formula & symmetry & system & functional & remark & result & observed \\
\hline
ordered MoS₀.₇₅SeTe₀.₂₅ & Pm, No. 6 & -0.5% uniaxial strain along [010] & GFN1-xTB (tight binding) & doubtful: it relaxed to a cell whose proportions differ from the given one's by over 8% & mean atomic volume 19.1 A^3/atom & - \\
NaLaTi2O6 & P4/mmm & - & GGA-PBEsol & - & computed electronic band gap 1.96 eV & - \\
ordered Rb₀.₇₅Cs₀.₂₅Cl₀.₇₅I₀.₂₅ & Pm3̄m, No. 221 & +2% uniaxial strain along [110], other dimensions held & HSE06@PBE & - & computed direct gap E_g,dir 5.335 eV & - \\
La1 Na1 O7 Ta2 & P4/mmm, No. 123 & - & SevenNet-l3i5 (machine-learned potential) & - & mean atomic volume 15.3 A^3/atom & - \\
ordered Ba₀.₅Sr₀.₅Ti₀.₅Hf₀.₅O₃ & I4̄, No. 82 & +2% biaxial strain in the (110) plane, other dimensions held & DFT-LDA & - & computed direct gap E_g,dir 2.360 eV & - \\
ScHf3 & P63/mmc & +1.6% uniaxial strain along [0001] & PET-OMAD-S (machine-learned potential) & - & mean atomic volume 22.0 A^3/atom & - \\
ordered Cd₀.₂₅Zn₀.₇₅Se & R3m, No. 160 & - & MACE-MPA-0 (machine-learned potential) & - & ΔH_f -0.69 eV per atom & - \\
O5 Ta2 & Cmmm, No. 65 & -2% uniaxial strain along [010] & GGA-PBE & - & computed direct gap E_g,dir 2.690 eV & unstrained O5 Ta2 (Amm2): band gap 4.0 eV (powder, diffuse reflectance) \\
Eu1 Hf1 Na1 O6 W1 & F4̄3m, No. 216 & - & PBEsol+U & - & largest atomic spin magnetic moment 6.737 μB & - \\
wurtzite GaP & - & - & WC & - & computed electronic band gap 1.17 eV & GaP (P63mc): band gap 2.19 eV (nanostructure, film, 10 K, photoluminescence excitation) \\
Co6 Ni1 Ru1 & Pm, No. 6 & -1.5% uniaxial strain along [001] & GGA-PBEsol & - & net magnetization 1.22 μB per atom & - \\
Sr2OsGeO6 & Fm-3m & - & revPBE & - & mean atomic volume 12.4 A^3/atom & - \\
ordered Mg₀.₅Zn₀.₅O & P3m1, No. 156 & +3% biaxial strain in the (0001) plane, other dimensions held & GGA-PBEsol & - & lowest zone-center optical phonon frequency (negative if imaginary) 138.4 cm⁻¹; one-third of the trace of the high-frequency dielectric tensor 3.936; mean long-wavelength refractive index 1.984 & - \\
ordered AlTe₀.₂₅Se₀.₅S₀.₂₅ & P3m1, No. 156 & - & PBE+D3 & - & computed direct gap E_g,dir 1.350 eV & - \\
cubic CsPbBr₃ & - & - & GGA-PBEsol & doubtful: it includes the strain energy of another functional's geometry & ΔE (vs. I4/mcm phase) 22.57 meV per atom & - \\
Bi1 K1 Mg1 & P4/nmm, No. 129 & - & DFT-LDA & - & elastic modulus C13 14.93 GPa; elastic modulus C33 40.15 GPa; elastic modulus C44 10.63 GPa; isotropic Poisson ratio (VRH) 0.256; speed of sound (longitudinal, polycrystalline) 3.108 km/s; v_t (polycrystal) 1.780 km/s & - \\